Calculated properties

Cs2InBr5 [#123] by PBEsol+D3(BJ) (remark: doubtful: it includes the strain energy of another functional's geometry) → enthalpy of formation -1.61 eV atom⁻¹
Si2CN4 [Aea2] by DFT (PBEsol) → enthalpy of formation -0.77 eV atom⁻¹
Mo3S4Se2 [#156] by HSE06+D3(BJ) (remark: doubtful: it includes the strain energy of another functional's geometry) → enthalpy of formation -0.92 eV atom⁻¹
LaIr2Ga2 [P4/nmm] by r2SCAN meta-GGA → enthalpy of formation -0.82 eV atom⁻¹
BiSbO2Se [#65] by MS1 → enthalpy of formation -0.88 eV atom⁻¹
HgSnZn2Te4 [#12] by MACE-MPA-0 (machine-learned potential) → enthalpy of formation -0.20 eV atom⁻¹
La2Rh3Zn [#166] by HSE06 hybrid DFT → enthalpy of formation -0.85 eV atom⁻¹
ordered In0.5Ga0.5P0.25As0.75 [#216] by PET-OMAD-S (machine-learned potential) → enthalpy of formation -0.23 eV atom⁻¹
Al2Se3S2 [Cm] by MACE-MPA-0+D3(BJ) (machine-learned potential) → enthalpy of formation -0.60 eV atom⁻¹
CrB2 [#166] by SCAN (remark: doubtful: it includes the strain energy of another functional's geometry) → enthalpy of formation -0.37 eV atom⁻¹; vs expt.: CrB2 (C32, hexagonal, P6/mmm): formation enthalpy -31 kcal/mol, or -0.448 eV/atom
Hf2Co3Ga [#166] by r2SCAN meta-GGA → enthalpy of formation -0.35 eV atom⁻¹
SnHg4SeTe4 [#44] by r2SCAN meta-GGA → enthalpy of formation -0.16 eV atom⁻¹
Cu7Fe [I4/mmm] by PET-OMat-S (machine-learned potential) → enthalpy of formation 0.10 eV atom⁻¹
Pt2Ni3AgAl6 [#38] by rev-vdW-DF2 (remark: doubtful: it includes the strain energy of another functional's geometry) → enthalpy of formation -0.64 eV atom⁻¹
Zr2MnFeIr2Al2 [#115] by r2SCAN+rVV10 (remark: doubtful) → enthalpy of formation -0.65 eV atom⁻¹
TaZnTl2 [#123] by MACE-MPA-0 (machine-learned potential) → enthalpy of formation 0.54 eV atom⁻¹
RbPbCl3 [I4/mcm] by MACE-MPA-0 (machine-learned potential) → enthalpy of formation -1.62 eV atom⁻¹
MoFeIrGe [#216] by DFT (PBEsol) (remark: not the ground state) → enthalpy of formation -0.06 eV atom⁻¹
Cr7S8 [C2/m] by r2SCAN meta-GGA (remark: not the ground state; doubtful: it includes the strain energy of another functional's geometry) → enthalpy of formation -0.80 eV atom⁻¹
Y2CoIn8 [#123] by GAM → enthalpy of formation -0.21 eV atom⁻¹
In6N2P3Sb [Pm] by SCAN (remark: doubtful: it includes the strain energy of another functional's geometry) → enthalpy of formation -0.06 eV atom⁻¹
LaMnO3 [#221] by rev-vdW-DF2 → enthalpy of formation -2.84 eV atom⁻¹; vs expt.: LaMnO3 (Pnma): formation enthalpy -1425 kJ/mol (298.15 K, experimental standard enthalpy)
Ga6PAs2Sb3 [#1] by PET-MAD-S 1.6 (machine-learned potential) → enthalpy of formation -0.31 eV atom⁻¹
Ga6SeTe8 [#156] by r2SCAN+rVV10 → enthalpy of formation -0.24 eV atom⁻¹